First-principles data

- PtAgCu2Al6 (P3m1, #156): r2SCAN calculated band gap 0.00 eV
- Sc3GaO (C2/c, #15): HSE06 calculated band gap 0.00 eV
- n = 2 Ruddlesden–Popper Sr3Ti2O7: HSE06 calculated band gap 3.43 eV [measured: band gap = 3.14 eV (powder, UV-visible diffuse reflectance)]
- La2CuP2O (C2/m, #12), (001)-plane biaxial strain: -0.5%: HSE06 calculated band gap 0.31 eV
- Zr6CrSb2 (P-62m), -1.5% uniaxial strain along [1-100]: optB86b-vdW calculated band gap 0.00 eV
- CuAlF6 (P-3): B1WC (remark: doubtful) calculated band gap 3.06 eV
- HfTiNbN3 (P3m1, #156): HSE06 calculated band gap 0.00 eV
- CsCl-type CsBr (Pm-3m), -2.4% biaxial strain in the (110) plane, other dimensions held: EV93 calculated band gap 5.41 eV [measured: unstrained CsBr (Pm-3m): band gap = 7.3 eV]
- zinc-blende tin telluride: PBEsol+SOC calculated band gap 0.00 eV [measured: SnTe (Fm-3m): band gap = 0.2 eV]
- In6PAs5 (C222, #21), (100)-plane biaxial strain: +3%: r2SCAN calculated band gap 0.00 eV
- ilmenite-type zinc metastannate (R-3, #148): LDA calculated band gap 1.46 eV [measured: optical gap = 3.7 eV (at an unstated temperature, by optical absorption)]
- C4F6 (R-3m, #166), (0001)-plane biaxial strain: +2%: r2SCAN+D3(BJ) calculated band gap 6.58 eV
- Sc3As2Se (P63/mmc, #194), ε_[0001] = -1.5%, uniaxial: vdW-DF-cx calculated band gap 0.00 eV
- Mg2InSbO6 (R3, #146), +2% strain along [0001], no Poisson relaxation: r2SCAN calculated band gap 2.88 eV
- CuCr4AlSe8 (F-43m, #216), ε_[110] = -2%, uniaxial: LDA calculated band gap 0.00 eV
- NdOI (P4/nmm, #129): rVV10 (remark: doubtful) calculated band gap 0.56 eV
- Au4Ni (I4/mmm), on the lattice of Pd4Ni: HSE06 calculated band gap 0.00 eV
- TaMnPt2 (I4/mmm, #139): BEEF-vdW calculated band gap 0.00 eV
- tetrafluoroethylene (P21/c, #14), P = 4 GPa: DD-PBE0 calculated band gap 9.70 eV
- trigonal potassium hexafluorogermanate: GW (G0W0 from PBE) calculated band gap 10.51 eV
- FeCo2Pt3 (Cm, #8): PBEsol+DMFT calculated band gap 0.00 eV
- Sr2CoGe (R3m), +2% uniaxial strain along [0001]: HSE06 calculated band gap 0.00 eV
- CrCoPt6 (P4mm, #99), (001)-plane biaxial strain: -1%: HSE06 calculated band gap 0.00 eV
- C8H6Te2 (P21/c): SOGGA11 calculated band gap 2.17 eV
- AuAg (P21/m, #11), cell parameters taken from AuIn: LDA calculated band gap 0.00 eV
- Ca2CoZnO2S2 (P3m1, #156): TPSS calculated band gap 0.74 eV
- ordered Ga0.5Al0.5N (P-3m1, #164): HSE06+D3 calculated band gap 3.64 eV
- Au3Pd7 (C2/m): r2SCAN+D3(BJ)-ATM calculated band gap 0.00 eV
- KLaNbTiO6 (F-43m, #216): HSE06 calculated band gap 0.00 eV
- XeC2O4F2 (C2/m, #12), P = 0.5 GPa: v2-sregTM calculated band gap 3.31 eV
- anorpiment (As2S3) (P-1), at 0.5 GPa: r2SCAN+D3(BJ) calculated band gap 2.00 eV [measured: As2S3 (amorphous, glass) at ambient pressure: band gap = 2.5 eV]
- B4P3As (R3m, #160): DD-RSH-CAM calculated band gap 1.90 eV